Simulation summary

crystal & space group & case & functional & theoretical energy band gap [eV] & lab value \\
\hline
SrAsH & P21/m & (110) surface, 12.6 Å film & DFT-PBEsol & 0.61 & - \\
(100) BaAu$_{2}$GaAl surface & P4/nmm, tetragonal & thickness t = 9.2 Å & OFR2 & 0.00 & - \\
MoO$_{2}$Cl$_{2}$ & Pmc2$_{1}$, orthorhombic & - & HISS+SOC & 3.64 & - \\
Fe$_{2}$CuCo$_{2}$Pt$_{4}$ & C2/m, monoclinic & - & GAM & 0.00 & - \\
(010) CaAu$_{2}$Zn$_{5}$ surface & Immm, orthorhombic & thickness t = 11.1 Å & hybrid DFT (HSE06) & 0.00 & - \\
(010) W$_{2}$Si$_{3}$Ge surface & Amm2, orthorhombic & thickness t = 4.6 Å & DFT (r2SCAN) & 0.00 & - \\
(10-10) ScZr$_{3}$Ru$_{4}$ surface & R-3m, rhombohedral & thickness t = 3.9 Å & hybrid DFT (HSE06) & 0.00 & - \\
Ba$_{3}$Pd$_{2}$Ge$_{4}$ & C2/m, monoclinic & - & HSE12s & 0.00 & - \\
Ta3In & - & (110) film, about 7 Å thick & mBEEF & 0.00 & - \\
Pd$_{3}$CuZn & Cmcm, orthorhombic & - & HISS & 0.00 & - \\
rutile MgF2 & P42/mnm & - & TM & 6.93 & band gap 12.4 eV (reflectance) \\
Y$_{2}$CoAl & P4/mmm, tetragonal & - & hybrid DFT (HSE06) & 0.00 & - \\
Rb$_{2}$CuAuIBr$_{5}$ & Fmm2, orthorhombic & - & hybrid DFT (HSE06) & 1.31 & - \\
BaCaAsF & - & film with its surfaces parallel to the (101) planes, thickness: approx. 8 Å, indexing: ordered cell & PBEsol+D3 & 1.77 & - \\
TiCu8 & I4/mmm & - & HSEsol & 0.00 & - \\
Sr2UCu2S5 & C2/m & (010) surface, 7.8 Å film & hybrid DFT (HSE06) & 0.78 & - \\
(10-11) AlB2-type CrB$_{2}$ surface & - & thickness t = 9.6 Å & hybrid DFT (HSE06) & 0.00 & bulk CrB2 (P6/mmm): band gap 0 eV (a metal, no gap) \\
Mg4FeRh5 & P4/mmm & (101) surface, 12.0 Å film & hybrid DFT (HSE06) & 0.00 & - \\
NbTi2SiC4 & P3m1 & - & hybrid DFT (HSE06) & 0.00 & - \\
Nb$_{2}$Pt$_{2}$Ag$_{5}$Pd$_{3}$ & Cm, monoclinic & - & r2SCAN+rVV10+SOC & 0.00 & - \\
Co$_{2}$Ge & - & film with its surfaces parallel to the (100) planes, ca. 7 Å thick, outermost cobalt exchanged for nickel & DFT-PBEsol & 0.00 & - \\
NbGa & I41/amd & (001) surface, 19.7 Å film & hybrid DFT (HSE06) & 0.00 & - \\
(110) PbSbO$_{2}$I surface & P2$_{1}$/m, monoclinic & thickness t = 11.0 Å & HSEsol & 3.16 & bulk PbSbO2I (alloy, I4/mmm): band gap 2.48 eV (UV/Vis diffuse reflectance) \\
CsK$_{2}$Br$_{3}$ & Immm, orthorhombic & - & hybrid DFT (HSE06) & 5.40 & - \\